First-principles data

With rev-vdW-DF2, we obtain for CdSn3O4 (P4mm) a calculated smallest direct gap of 1.218 eV.
Calculations on H-type La2Si2O7 (P-1) (-0.8% uniaxial strain along [010]) with AM05 yield a calculated smallest direct gap of 4.824 eV.
With vdW-DF-C09, we obtain for Zn$_2$HgP$_6$F$_6$ (C2/m) an electron effective mass of 0.23 m_e.
With r2SCAN+D3(BJ), we obtain for PtN2O2 (R-3m) (+2.4% uniaxial strain along [1-100]) a calculated smallest direct gap of 2.341 eV.
Calculations on Z phase (NbCrN) with rMS-RPBEl yield a volume of 11.1 Å³/atom. As measured, NbCrN (P4/nmm) has a volume of 11.36 Å³/atom (diffraction).
Calculations on MoSn2S4Se2 (C2/m) with r2SCAN+rVV10 yield a lattice constant a of 19.48 Å, a lattice constant b of 3.595 Å, a lattice constant c of 5.899 Å, a density of 4.981 g/cm³, a mean distance to the nearest neighbour of 2.536 Å and a β of the conventional cell of 90.75 °.
Calculations on BeZn$_2$SeTe$_2$ (P3m1) with TPSSh yield a volume of 24.6 Å³/atom.
With r2SCAN, we obtain for NiVO$_4$ (C2/m) (uniaxial [010] strain of +3%) a lattice constant a of 11.43 Å, a lattice constant b of 3.782 Å, a lattice constant c of 6.402 Å, a density of 4.359 g/cm³, a mean distance to the nearest neighbour of 1.766 Å and a shortest distance from V to its first shell of neighbours of 1.625 Å.
Calculations on CoCuAuNi$_2$ (P4mm) with r2SCAN yield a magnetic moment of 0.58 μB/atom.
With TM, we obtain for Li3N (Pm-3m) a volume of 14.2 Å³/atom. Experimentally, Li3N (P6/mmm) has a volume of 11.36 Å³/atom (diffraction).
Calculations on Rh$_5$NiCu$_4$ (P3m1) (in the Co$_5$NiCu$_4$ lattice) with HSE06 yield a calculated band gap of 0.00 eV.
Calculations on RbAgC$_2$N$_2$ (R$\bar{3}$m) with TASK yield an onset of strong absorption (10 per μm) of 5.211 eV, a reflectance at 589 nm of 4.154 %, a refractive index at 589 nm of 1.512, an extinction coefficient at 589 nm of 0.000, a refractive index at 193 nm of 1.976 and an extinction coefficient at 193 nm of 0.136.
With HSE06, we obtain for Zr$_2$NbGe$_2$ (P4/mbm) a density of states within about 0.2 eV of the Fermi level of 0.357 states/eV per atom.
With r2SCAN-L, we obtain for cobalt metal (Pm$\bar{3}$n) a volume of 10.9 Å³/atom. When Co (Fm-3m) is measured, the volume is 11.13 Å³/atom (diffraction).
Calculations on YSc$_4$N$_5$ (R$\bar{3}$m) (uniaxial [1$\bar{1}$00] strain of -1%) with PBEsol yield an energy relative to the unstrained cell of 1.401 meV/atom and a uniaxial stress, positive in tension of -3.668 GPa.
With HSE06, we obtain for Pb3SnMgTe5 (R3m) a calculated band gap of 0.88 eV.